{"compound": "GaS", "space_group": "R-3m", "system": "+1.12% shear strain between [1-100] and [0001]", "method": "HSE06+D3(BJ)", "calculated E_gap [eV]": 2.41, "measured": "GaS (3-layer polytype, R-3m): band gap = 2.55 eV (film, room-temperature photoluminescence)"}
{"compound": "lutetium titanate (Lu2Ti2O7)", "space_group": "C2/m", "system": "-3% uniaxial strain along [001]", "method": "hybrid DFT (HSE06)", "calculated E_gap [eV]": 5.67}
{"compound": "calcium hafnium fluoride CaHfF6", "space_group": "Fm-3m", "method": "vdW-DF-cx", "calculated E_gap [eV]": 7.50}
{"compound": "Mg-Au-Al compound MgAu2Al", "space_group": "P63/mmc", "method": "HISS+SOC", "calculated E_gap [eV]": 0.00}